{"formula": "CaNiN", "sg": "P42/mmc", "xc": "r2SCAN", "formation energy [eV atom⁻¹]": -0.8}
{"formula": "Hf3Sc", "sg": "P63/mmc, No. 194", "xc": "r2SCAN", "formation energy [eV atom⁻¹]": 0.0}
{"formula": "La2O4Zn", "sg": "Cmce, No. 64", "xc": "r2SCAN", "formation energy [eV atom⁻¹]": -3.0}
{"formula": "ordered Ba0.5Sr0.5Pb3", "sg": "R3m, No. 160", "xc": "r2SCAN", "formation energy [eV atom⁻¹]": -0.5}
{"formula": "Al5HfNi2", "sg": "I4/mmm, No. 139", "xc": "r2SCAN", "formation energy [eV atom⁻¹]": -0.6}
{"formula": "Al2Ti", "sg": "Pnma, No. 62", "xc": "r2SCAN", "formation energy [eV atom⁻¹]": -0.4}
{"formula": "BaTe2O6", "sg": "Cmcm", "xc": "r2SCAN", "formation energy [eV atom⁻¹]": -1.7}
{"formula": "HfN2Ti2", "sg": "Immm, No. 71", "xc": "r2SCAN", "formation energy [eV atom⁻¹]": -1.7}
{"formula": "Ba6Ga2O8(O2)", "sg": "I4/m", "xc": "r2SCAN", "formation energy [eV atom⁻¹]": -2.5}
{"formula": "BiLa3O6", "sg": "R-3, No. 148", "xc": "r2SCAN", "formation energy [eV atom⁻¹]": -3.1}
{"formula": "V4C", "sg": "I41/amd", "xc": "r2SCAN", "formation energy [eV atom⁻¹]": -0.2}
{"formula": "Ba2Ir3O9", "sg": "I23", "xc": "r2SCAN", "formation energy [eV atom⁻¹]": -1.6}
{"formula": "PrFe4B4", "sg": "P42/n", "xc": "r2SCAN", "formation energy [eV atom⁻¹]": -0.3}
{"formula": "GaLa3Se2", "sg": "Immm, No. 71", "xc": "r2SCAN+rVV10", "formation energy [eV atom⁻¹]": -1.7}
{"formula": "SrWN3", "sg": "P1", "xc": "r2SCAN", "formation energy [eV atom⁻¹]": -0.8}
{"formula": "GeZr2", "sg": "I4/mcm, No. 140", "xc": "r2SCAN", "formation energy [eV atom⁻¹]": -0.8}
{"formula": "InMoZr2", "sg": "P4/mmm, No. 123", "xc": "r2SCAN", "formation energy [eV atom⁻¹]": -0.3}
{"formula": "CIn2La6", "sg": "Fm-3m, No. 225", "xc": "r2SCAN", "formation energy [eV atom⁻¹]": -0.5}
{"formula": "Hf3NiC", "sg": "Cmcm", "xc": "r2SCAN", "formation energy [eV atom⁻¹]": -0.7}
{"formula": "D03-ordered AlFe3", "expt.": "formation enthalpy -78 kJ/mol (assessed experimental data)", "xc": "r2SCAN", "formation energy [eV atom⁻¹]": -0.1}
{"formula": "Nb5Sn", "sg": "Cmmm, No. 65", "xc": "r2SCAN", "formation energy [eV atom⁻¹]": -0.1}
{"formula": "Ba2Ga3Ge", "sg": "Fmmm, No. 69", "xc": "r2SCAN", "formation energy [eV atom⁻¹]": -0.6}
{"formula": "MgBe2Te3", "sg": "Cc", "xc": "r2SCAN", "formation energy [eV atom⁻¹]": -0.6}
{"formula": "B3 BeTe", "xc": "r2SCAN", "formation energy [eV atom⁻¹]": -0.5}